Experiment gives LiNbO3 (R3c) a formation enthalpy of -1338 kJ/mol, or -2.774 eV/atom. SevenNet-0+D3(BJ) (machine-learned potential) predicts that paraelectric lithium metaniobate has a formation energy of -2.52 eV per atom. PBEsol predicts that tungsten digermanide in I4/mmm (+4.5% shear strain between [100] and [001]) has an average nearest-neighbour interatomic distance of 2.656 Å, a shortest center-to-vertex distance in the Ge coordination polyhedron of 2.656 Å and a first-shell Ge bond distance (max.) of 2.779 Å. PBEsol predicts that zirconium vanadium molybdenum silicide (ZrVMo₂Si₄) in Pmm2 has an atomic volume of 15.0 Å^3/atom. PBE predicts that lutetium bismuth aluminum oxide (LuBiAl₂O₆) in P4/mmm (at 10 GPa) has an atomic volume of 10.0 Å^3/atom. GW (G₀W₀@PBE) gives ordered WSe₀.₅Te₁.₅ in P3m1 (+2.4% uniaxial strain along [11-20]) a calculated band gap of 0.94 eV. optB88-vdW gives Ge in P63/mmc a DOS within ~0.2 eV of E_F of 0.448 states/eV per atom. r2SCAN gives indium vanadium carbide (InVC₂) in P3m1 (+2% uniaxial strain along [0001], other dimensions held) a calculated band gap of 0.00 eV. As measured, CuAu3 (Pm-3m) has a volume of 15.58 Å³/atom (diffraction). EAM (force field) gives L12 CuAu₃ an atomic volume of 15.7 Å^3/atom.